1. gallium phosphide (R-3m), +3.6% biaxial strain in the (0001) plane, other dimensions held: DFT-r2SCAN theoretical E_g^dir 1.165 eV [measured: unstrained GaP (F-43m): smallest direct gap 2.78 eV (E0 end point of the alloy series)]
2. BaSrSnTiO6 (Pmmm), +1% uniaxial strain along [001]: DFT (LDA) theoretical E_g^dir 2.863 eV
3. W4S5Te3 (Pm), at 2 GPa: PBE+D3(BJ) theoretical E_g^dir 0.597 eV
4. rocksalt potassium fluoride: DFT-PBE theoretical E_g^dir 5.993 eV [measured: band gap 10.9 eV]
5. zirconium titanate (P21/m), at 6 GPa: DFT-r2SCAN theoretical E_g^dir 3.430 eV [measured: ZrTiO4 (alloy, Pbcn) at ambient pressure: band gap 3.65 eV (diffuse reflectance at room temperature)]
6. Ba1 O6 Pb1 Sn2 (Amm2), +1% biaxial strain in the (001) plane, other dimensions held: DFT-HSE06 theoretical E_g^dir 3.112 eV
7. S1 Se1 W1, two-dimensional structure: DFT-PBEsol theoretical E_g^dir 1.834 eV
8. strontium aluminum tantalate (P4/mmm): HSE06@PBE theoretical E_g^dir 3.559 eV
9. Al1 In3 P3 Sb1 (Pmm2), on the lattice of In3AlAs3Sb: r2SCAN+rVV10 theoretical E_g^dir 0.493 eV
10. Mo3 S6 Se2 W1 (Cm): HSE06@PBE theoretical E_g^dir 1.987 eV
11. MgTe (P63/mmc), at 8 GPa: revPBE theoretical E_g^dir 0.824 eV [measured: MgTe (F-43m) at ambient pressure: band gap 3.5 eV (quoted in the Experimental column of Table 1)]
12. Cl4 I1 K5 (R-3m), at 1 GPa: DFT-HSE06 theoretical E_g^dir 4.834 eV
13. B3 aluminum arsenide, +1.5% biaxial strain in the (001) plane, other dimensions held: PBEsol0 theoretical E_g^dir 2.881 eV [measured: unstrained AlAs (F-43m): smallest direct gap 2.9 eV (300 K)]
14. cubic spinel zinc indate, -1% biaxial strain in the (001) plane: BLYP+D3 theoretical E_g^dir 1.249 eV
15. GaBAs2 (R3m): HSE06@PBE theoretical E_g^dir 0.997 eV
16. Ba2 Bi2 O5 (P21/c), +2.4% biaxial strain in the (001) plane, other dimensions held: BLYP theoretical E_g^dir 2.113 eV
17. tetragonal perovskite lead titanate, +0.5% biaxial strain in the (001) plane: PBE0 theoretical E_g^dir 4.658 eV
18. Fe2 Hf1 Mo1 Sb2 (R3m), +1.5% biaxial strain in the (0001) plane: DFT-PBE theoretical E_g^dir 0.417 eV
19. CuAu-type InGaP2: HSE06@PBE theoretical E_g^dir 1.482 eV [measured: InGaP2 (alloy, F-43m): band gap 1.9 eV (295 K)]
20. Al1 Ga2 N3 (P-3m1), on the lattice of Sc2AlN3: LAK theoretical E_g^dir 2.366 eV [measured: Al1 Ga2 N3 (alloy, P63mc): band gap 4.09 eV (film, photoluminescence peak)]
21. Cd5ZnSSe5 (Cm), -1.2% uniaxial strain along [010]: LAK theoretical E_g^dir 1.462 eV
22. Cl3 Cs2 I3 Pb2 (Pmm2), at 1 GPa: DFT-PBEsol theoretical E_g^dir 1.726 eV
23. Hf1 Se8 Sn1 Zr2 (Cm), on the lattice of HfZr2SnS8: LAK theoretical E_g^dir 0.366 eV
24. Al2 As1 Sb1 (R3m), -4.5% uniaxial strain along [0001]: DFT-PBE theoretical E_g^dir 0.415 eV
25. Mo1 Te4 W1 (P-6m2): GW (G0W0 from PBEsol) theoretical E_g^dir 1.223 eV
26. Hf1 Pt1 S4 (P2/m): DFT-HSE06 theoretical E_g^dir 1.770 eV
27. Al1 Cu2 Ga1 O4 (P-3m1), +3.6% biaxial strain in the (10-10) plane, other dimensions held: B3LYP theoretical E_g^dir 4.060 eV
28. HfSi3O8 (C222): mBJ theoretical E_g^dir 6.329 eV
29. Bi1 S3 Sb1, two-dimensional structure, +1.5% biaxial strain in its plane: SCAN theoretical E_g^dir 1.380 eV
30. Ruddlesden-Popper Ba2SnO4 (I4/mmm): DFT-PBEsol theoretical E_g^dir 2.751 eV
31. wurtzite aluminum antimonide, +1.5% biaxial strain in the (0001) plane: GW (G0W0 from LDA) theoretical E_g^dir 1.082 eV [measured: unstrained AlSb (F-43m): smallest direct gap 2.21 eV (298 K)]
32. Cd4 Hg1 S5 (I-4m2): DFT (LDA) theoretical E_g^dir 0.369 eV